DFT results

Crystal  Symmetry  Case  Method  Volume [Å^3/atom]  measured
SrRhSi$_{2}$  Cmcm, no. 63  -  DFT-r2SCAN  19.6  -
PbSnTe$_{4}$  P$\bar{3}$m1, no. 164  -  r2SCAN+rVV10  32.8  -
α-TiNBr  -  -  rev-vdW-DF2  18.4  volume = 18.26 Å³/atom (diffraction)
K$_{2}$SnTe$_{5}$  I4/mcm, no. 140  -  r2SCAN+rVV10  34.4  -
Sr$_{2}$RhH$_{2}$  I4/mmm, no. 139  -  DFT-PBEsol  19.9  -
Ba2NF  P-3m1  -  DFT-r2SCAN  22.3  -
PdTe  R$\bar{3}$m, no. 166  -  r2SCAN+rVV10  23.7  PdTe (P63/mmc): volume = 21.17 Å³/atom (diffraction)
Cs$_{3}$Cd$_{4}$As$_{4}$  I4/mmm, no. 139  -  DFT-r2SCAN  31.1  -
ThFe2B6  Immm  -  DFT-r2SCAN  9.3  -
Na$_{3}$AlF$_{6}$  P$\bar{3}$1m, no. 162  no spin  r2SCAN+rVV10  14.9  Na3AlF6 (P21/c): volume = 11.75 Å³/atom (diffraction)
CaLuSe$_{2}$  R$\bar{3}$m, no. 166  -  DFT-r2SCAN  23.7  -
LiYC  P$\bar{6}$m2, no. 187  -  DFT-HSE06  13.4  -
BaHfS3  P63mc  -  DFT-r2SCAN  25.7  -
Zr$_{6}$PbBi  Pm$\bar{3}$, no. 200  -  DFT-PBEsol  22.1  -
TiNiCu  I4mm, no. 107  -  r2SCAN+rVV10  12.5  -
Zr3Ga  Pnma  -  DFT-PBE  21.7  -
Cu$_{2}$AlBS$_{4}$  I$\bar{4}$2m, no. 121  -  DFT-r2SCAN  16.1  -
KNaMg$_{2}$H$_{6}$  Fm$\bar{3}$m, no. 225  -  r2SCAN+rVV10  11.8  -
Zn$_{2}$Pt$_{3}$O$_{8}$  P4$_{3}$32, no. 212  -  DFT-r2SCAN  11.7  -
CsLuF$_{4}$  P4/nmm, no. 129  -  DFT-r2SCAN  19.9  -
Ag2ZrCl6  P-31m  -  r2SCAN+rVV10  23.9  -
Li$_{4}$CeSn$_{2}$  R$\bar{3}$m, no. 166  -  r2SCAN+rVV10  22.1  -
NaInSnTe4  I-4  -  DFT-PBEsol  36.7  -
CsTeO2F  Cm  -  DFT-r2SCAN  21.3  -
AgAl$_{4}$  P$\bar{3}$m1, no. 164  -  DFT-PBEsol  16.3  -
WO$_{3}$  P6mm, no. 183  -  r2SCAN+D4  15.1  WO3 (P21/c): volume = 13.24 Å³/atom (diffraction)
PdTe$_{2}$  Pa$\bar{3}$, no. 205  -  DFT-PBEsol  23.7  PdTe2 (P-3m1): volume = 23.90 Å³/atom (113 K, diffraction)
Pt$_{3}$B  Cm, no. 8  -  DFT-r2SCAN  13.6  -
RbHfSe2  R-3m, no. 166  -  r2SCAN+rVV10  25.8  -
BaNi$_{2}$S$_{2}$  I4/mmm, no. 139  -  DFT-r2SCAN  18.1  -
Na$_{3}$PoTe$_{2}$  Cmcm, no. 63  -  r2SCAN+rVV10  32.5  -
SrPb$_{2}$F$_{6}$  P$\bar{3}$m1, no. 164  -  DFT-r2SCAN  16.9  -